Simulation summary

ThP2C [R-3m] | r²SCAN | mass density: 7.482 g/cm^3 | mean nearest-neighbour distance: 2.000 Å | unit cell dimension a: 8.094 Å | lattice constant c: 10.77 Å | average first-shell bond length around the P site: 1.698 Å
NaLiTaNbO6 [C2], -0.5% strain applied along the [001] axis | PBE | unit cell dimension a: 5.178 Å | lattice constant b: 9.749 Å | lattice constant c: 5.346 Å | mass density: 4.985 g/cm^3 | mean nearest-neighbour distance: 2.003 Å | minimum distance from Ta to its nearest neighbors: 1.962 Å
NiRu2Co [P-6m2] | PBEsol | density of states N(E) averaged over approximately E_F ± 0.2 eV: 1.073 states/eV per atom | Fermi-surface average of v_F: 3.493 10⁵ m/s | spin polarisation near the Fermi level: 5.90 % | maximum site-projected spin moment: 0.947 μB | orientationally averaged unscreened plasma frequency: 6.297 eV | Drude ħω_p (ab-plane component): 7.026 eV
MnIn2TiO6 [P-6m2], [11-20] axis strained by -3%, remaining dimensions unchanged | revPBE | total magnetic moment per atom: 0.37 μB/atom
CuGaCl4 [Cmmm] | PBEsol | unit cell dimension a: 7.852 Å | lattice constant c: 3.516 Å | mass density: 3.719 g/cm^3 | mean nearest-neighbour distance: 2.375 Å | minimum distance from Cu to its nearest neighbors: 2.352 Å | distance from copper to the furthest atom in its first coordination sphere: 2.352 Å
HfZrC2 [P4/mmm] | rev-vdW-DF2 | density of states N(E) averaged over approximately E_F ± 0.2 eV: 0.138 states/eV per atom
MgCdZn2Te4 [Cm], +2.25% biaxial strain in the (001) plane | PBE | distance from tellurium to the furthest atom in its first coordination sphere: 2.885 Å | out-of-plane strain normal to (001): -2.199 %
orthorhombic ZnGeN2 [Pna21], +1.5% biaxial strain in the (001) plane | PBEsol | unit cell dimension a: 5.526 Å | lattice constant b: 6.505 Å | lattice constant c: 5.149 Å | mass density: 5.958 g/cm^3 | mean nearest-neighbour distance: 1.914 Å | minimum distance from Ge to its nearest neighbors: 1.868 Å; vs experimental value: ZnGeN2 (Pna21): a = 5.45 Å (powder, neutron diffraction, on the paper's own axes)
Fe2Co [R32], (0001)-plane biaxial strain: -2.25%, cell clamped out of plane | PBEsol | mean nearest-neighbour distance: 2.362 Å | minimum distance from Fe to its nearest neighbors: 2.362 Å | distance from iron to the furthest atom in its first coordination sphere: 2.372 Å
PbGeSeTe [P4/mmm] | PBEsol | mean atomic volume: 27.9 Å³/atom
Sr4As2O [I4/mmm], +3% uniaxial strain along [110] | HSE06@PBE | computed direct gap E_g,dir: 2.009 eV
Ge2SiN4 [Cc] | PET-OMat-S (machine-learned potential) | mean atomic volume: 11.0 Å³/atom